Computed values

Task: estimate the r²SCAN result for CsRhF6 [R-3].
Answer: maximum local spin moment 1.125 μ_B

Task: estimate the r²SCAN result for CdHgS2 [I-42d].
Answer: volume per atom 25.7 Å^3/atom

As measured, unstrained HgTe (zincblende, F-43m) has a band gap of 0.0 eV (298 K, zero-gap, direct).
Q: What does DD-r2SCANH give for cinnabar HgTe (+1% biaxial strain parallel to (11$\bar{2}$0))?
A: The calculated minimum vertical band gap is 1.620 eV.

Task: estimate the r²SCAN result for Ga$_2$InNAs$_2$ [Cm].
Answer: density 5.812 g/cm^3, nearest-neighbor distance averaged over all atoms 2.183 Å, a 12.77 Å, b-axis length 3.808 Å, unit-cell edge length c 5.373 Å and β (conventional cell) 113.9 °

Task: estimate the GGA-PBEsol result for ScGd$_3$O [Pm$\bar{3}$m] ((001) biaxial strain, ε$_∥$ = +2.4%, ε$_⊥$ = 0) (remark: not the ground state).
Answer: density of states within about 0.2 eV of the Fermi energy 1.137 states/eV per atom, DOS spin polarization near E$_F$ -30.81 %, maximum local spin moment 6.979 μ_B, strain energy per atom 11.79 meV atom⁻¹ and mean in-plane normal stress in the tension-positive convention 3.226 GPa

Q: What does PET-OMat-S (machine-learned potential) give for CoIrW$_2$ [P4/mmm]?
A: The bulk modulus K is 297 GPa.

In the lab, unstrained WCaO4 (scheelite, I41/a) shows a highest zone-centre phonon of 912 cm⁻¹ (single crystal, Raman, Ag mode).
Task: estimate the r²SCAN result for WCaO$_4$ [P2/c] ((100) biaxial strain, ε$_∥$ = +1.6%, ε$_⊥$ = 0) (remark: without LO-TO splitting).
Answer: ω$_{max}$(Γ) 902 cm⁻¹

Q: What does r²SCAN give for Ga$_3$B$_4$P$_7$ [I$\bar{4}$m2] (-1% biaxial strain parallel to (100))?
A: The unit-cell edge length c is 35.14 Å, the density is 3.759 g/cm^3, the nearest-neighbor distance averaged over all atoms is 2.077 Å, the shortest bond length from B to its first coordination sphere is 2.018 Å, the maximum first-shell B–neighbour separation r$_{max}$ is 2.043 Å and the perpendicular strain ε$_⊥$ along the (100) normal is 0.416 %.

Q: What does r²SCAN give for CaSr$_2$SSe$_2$ [C2/c]?
A: The formation enthalpy is -2.38 eV/atom.

Q: What does evGW0@PBEsol give for Tl$_2$CaI$_4$ [C2/m] (-1.2% strain applied along the [010] axis)?
A: The calculated bandgap energy is 3.74 eV.

Q: What does HSE give for AlIrFeTa [F$\bar{4}$3m]?
A: The density of states within about 0.2 eV of the Fermi energy is 0.223 states/eV per atom, the DOS spin polarization near E$_F$ is 91.26 % and the maximum local spin moment is 1.651 μ_B.

Task: estimate the HSE03 result for TlZnAs$_3$O$_6$ [R3].
Answer: calculated minimum vertical band gap 3.953 eV, isotropic shear modulus μ (Hill approximation) 4.85 GPa, Hill-averaged Young's modulus 13.43 GPa, elastic constant C$_{11}$ 26.02 GPa, elastic constant C$_{12}$ 10.17 GPa and elastic constant C$_{13}$ 15.88 GPa

Experimentally, AgAlS2 (chalcopyrite, I-42d) has a band gap of 3.13 eV.
Task: estimate the HSE result for AgAlS2 [R-3m].
Answer: calculated bandgap energy 2.68 eV

Task: estimate the rev-vdW-DF2 result for Sb$_4$Si$_3$GeS$_4$ [I$\bar{4}$2m] (remark: doubtful: it includes the strain energy of another functional's geometry).
Answer: formation enthalpy 0.17 eV/atom

Task: estimate the PET-MAD-S 1.6 (machine-learned potential) result for In$_2$GaAs$_2$Sb [P3m1].
Answer: directionally averaged lattice thermal conductivity κ$_L$ at 300 K 10.39 W m-1 K-1, κ$_{ph}$(300 K) perpendicular to the c axis 10.87 W m-1 K-1, lattice contribution to the c-axis thermal conductivity at 300 K 9.428 W m-1 K-1 and κ$_l$,avg (300 K, no isotope scattering) 10.44 W m-1 K-1

Q: What does rVV10 give for RbVOBr3Cl [P1]?
A: The volume per atom is 26.6 Å^3/atom.

Experimentally, Al2O3 (C2/m) has a volume of 9.37 Å³/atom (diffraction).
Task: estimate the PET-OMAD-S (machine-learned potential) result for theta-Al2O3 [C2/m].
Answer: volume per atom 9.4 Å^3/atom

Q: What does HSE give for LaCo2B2 [I4/mmm] (at 12 GPa)?
A: The density of states within about 0.2 eV of the Fermi energy is 0.268 states/eV per atom.

Task: estimate the HSE result for MoMgBr$_6$ [R$\bar{3}$] (remark: without LO-TO splitting).
Answer: ω$_{max}$(Γ) 237 cm⁻¹

Task: estimate the SCAN+rVV10 result for Ga$_2$Ba$_3$O$_6$ [I4/mmm].
Answer: harmonic average of the effective mass of holes over crystal directions 1.195 m₀

Task: estimate the PET-OMAD-S (machine-learned potential) result for Al$_2$Zn$_3$ [I4/mmm].
Answer: formation enthalpy 0.03 eV/atom

Q: What does GGA-PBEsol give for Rh$_2$MoW [P4/mmm]?
A: The bulk modulus K is 310 GPa.

Task: estimate the GGA-PBEsol result for MgZnO2 [P-6m2] (at 4 GPa).
Answer: volume per atom 10.9 Å^3/atom

Q: What does TM give for AuRb$_2$Cl [Cmcm] (-1.2% strain applied along the [010] axis)?
A: The calculated bandgap energy is 0.25 eV.